formula & space group & case & theory & remark & result & measured \\
\hline
Ti2Rh2BiAs & P-4m2 & - & HSE06 & - & elastic stiffness constant C$_{13}$ 127.4 GPa; elastic stiffness constant C$_{33}$ 226.9 GPa; elastic stiffness constant C$_{44}$ 60.30 GPa; Poisson's ratio (Voigt–Reuss–Hill average) 0.341; longitudinal sound speed in the polycrystalline material 5.141 km s⁻¹; transverse elastic wave velocity in the polycrystal 2.524 km s⁻¹ & - \\
CrB$_{2}$ & No. 166 & on the lattice of MoB2 & HSE06 & - & near-Fermi-level density of states (DOS, window half-width ≈ 0.2 eV) 0.286 states/eV per atom & - \\
YAgS$_{2}$ & No. 12 & - & LDA & - & formation enthalpy -1.48 eV atom⁻¹ & - \\
Sn$_{2}$HfSiO$_{8}$ & No. 12 & - & r2SCAN & - & mean bond length between the Hf site and its 6 nearest neighbours 2.076 angstrom & - \\
Mo$_{2}$Nb$_{3}$N$_{5}$ & No. 187 & - & PET-OMat-S (machine-learned potential) & - & lowest optical phonon frequency at Γ (imaginary shown as negative) 87.94 cm^-1 & - \\
Hf$_{2}$GaC & No. 166 & -1.5% uniaxial strain along [11-20] & MS-B86bl & - & near-Fermi-level density of states (DOS, window half-width ≈ 0.2 eV) 0.272 states/eV per atom; avg. Fermi velocity v$_{F}$ 6.486 10⁵ m/s & - \\
Ti$_{2}$AlSiGe & No. 44 & - & r2SCAN & without LO-TO splitting & ω$_{max}$(Γ) 460 cm^-1 & - \\
TiMoTe$_{4}$ & No. 187 & - & HSE06 & doubtful: it includes the strain energy of another functional's geometry & formation enthalpy -0.51 eV atom⁻¹ & - \\
In$_{4}$AlP$_{4}$As & No. 44 & +3% biaxial strain in the (010) plane, other dimensions held & PBEsol & - & calculated minimum vertical band gap 0.349 eV & - \\
Cd2Si2P3Sb & C2 & - & PBEsol & doubtful & total (electronic + ionic) dielectric constant 15.2 & - \\
ordered GaSe$_{0.5}$S$_{0.5}$ & No. 160 & +2% biaxial strain in the (0001) plane & PBEsol on HSE06 bands + SOC & - & direction-averaged μ$_{e}$ at 300 K 592.6 cm2/V·s; average electron mobility in the strained plane at 300 K 590.6 cm2/V·s; μ$_{n}$ (300 K, normal to strain plane) 596.5 cm2/V·s; Tr(μ$_{h}$)/3 at T = 300 K 90.64 cm2/V·s; average hole drift mobility in the plane of strain at 300 K 34.35 cm2/V·s; μ$_{h}$ (300 K, perpendicular to the strained plane) 203.2 cm2/V·s & GaSe0.5S0.5 (alloy, P63/mmc): electron mobility = 80 cm²/(V s) (1.5e+12 carriers per cm³, 295 K, Hall mobility, Hall effect) \\
Sr$_{2}$SF$_{2}$ & No. 164 & - & vdW-DF-C09 & - & electron effective mass 0.45 m_e & - \\
Cs$_{3}$RbCa$_{4}$As$_{2}$Sb$_{2}$ & No. 107 & - & PBEsol & - & G$_{VRH}$ 10.20 GPa; Young's modulus E in the Hill approximation 26.17 GPa; highest Γ-point phonon frequency of the simulation cell 232.7 cm^-1; ΔE$_{mix}$ vs. P4mm Cs$_{2}$Ca$_{2}$AsSb and P4mm Rb$_{2}$Ca$_{2}$AsSb 1.355 meV atom⁻¹; Poisson's ratio (Voigt–Reuss–Hill average) 0.283; longitudinal sound speed in the polycrystalline material 2.995 km s⁻¹ & - \\
Ga$_{3}$AsSb$_{2}$ & No. 156 & at 2 GPa & HSE06 & - & volume 26.1 Å^3/atom & - \\
Pb$_{2}$AlNbO$_{6}$ & No. 225 & +1.2% shear strain between [001] and [110] & r2SCAN & - & lowest optical phonon frequency at Γ (imaginary shown as negative) -28.14 cm^-1; average high-frequency dielectric constant 6.129; mean long-wavelength refractive index 2.476 & - \\
KB$_{3}$S$_{5}$ & No. 1 & -1.2% uniaxial strain along [010] & r²SCAN+D3(BJ) & - & volume 19.9 Å^3/atom & - \\
Ti2N2Se & P-3m1 & on the lattice of Zr2N2Se & r²SCAN+rVV10 & - & near-Fermi-level density of states (DOS, window half-width ≈ 0.2 eV) 0.232 states/eV per atom & - \\
FrPb$_{2}$F$_{5}$ & No. 139 & - & PBEsol & without LO-TO splitting & ω$_{max}$(Γ) 296 cm^-1 & - \\
SrThF$_{6}$ & No. 225 & - & r2SCAN & - & total (electronic + ionic) dielectric constant 4.9 & - \\
wurtzite ZnTe & - & - & HSE06 & - & lowest optical phonon frequency at Γ (imaginary shown as negative) 42.92 cm^-1 & - \\
HfScCu & No. 107 & - & WC & - & formation enthalpy -0.10 eV atom⁻¹ & - \\
NbWAl & No. 42 & - & r²SCAN+SOC & - & near-Fermi-level density of states (DOS, window half-width ≈ 0.2 eV) 0.407 states/eV per atom & - \\
Ga$_{2}$AlAs$_{3}$ & No. 119 & - & HSE06 & - & calculated energy band gap 1.77 eV & - \\
Ba$_{2}$Ca$_{2}$SbTe$_{2}$Cl & No. 139 & - & HSE06 & - & formation enthalpy -1.78 eV atom⁻¹ & - \\